DFT results

DFT (LDA) run on orthorhombic Ti3WSi8 [Amm2, No. 38] finished: density of states within about 0.4 eV of the Fermi level = 0.487 states/eV per atom
DFT (PBEsol) run on C14 TiFe2 finished: density of states within about 0.4 eV of the Fermi level = 1.290 states/eV per atom, spin polarisation near the Fermi level = -10.44 %, largest spin moment on one atom = 0.930 μB [observed: ordered moment = 1.4 μB (for Fe, the largest, on the 6h site, at 4 K)]
vdW-DF-cx run on trigonal ZrWMo4N6 [P3m1, No. 156], +2.4% strain applied along the [1-100] axis finished: density of states within about 0.4 eV of the Fermi level = 0.422 states/eV per atom
AM05 run on monoclinic VNbO4 [P2_1, No. 4], FM ordering (remark: doubtful) finished: density of states within about 0.4 eV of the Fermi level = 0.465 states/eV per atom, spin polarisation near the Fermi level = 68.41 %, largest spin moment on one atom = 1.548 μB
DFT (r2SCAN) run on trigonal Ti3Nb3Al2C4 [P-3m1, No. 164], under biaxial strain of +2% in the (0001) plane finished: density of states within about 0.4 eV of the Fermi level = 0.317 states/eV per atom, energy relative to the unstrained cell = 12.83 meV/atom, mean in-plane stress, positive in tension = 7.846 GPa
DFT (PBE) run on orthorhombic RbC8 [Fddd, No. 70], -2.25% axial strain along [010] at fixed cross-section (remark: doubtful) finished: density of states within about 0.4 eV of the Fermi level = 0.188 states/eV per atom
DFT (LDA) run on trigonal Pb5Ge11 [P3m1, No. 156], under biaxial strain of +3% in the (0001) plane finished: density of states within about 0.4 eV of the Fermi level = 0.208 states/eV per atom
DFT (LDA) run on cubic MnNiS2 [Fd-3m, No. 227] finished: density of states within about 0.4 eV of the Fermi level = 0.750 states/eV per atom, spin polarisation near the Fermi level = -11.37 %, largest spin moment on one atom = 3.063 μB, energy relative to the R-3m order = 2.038 meV/atom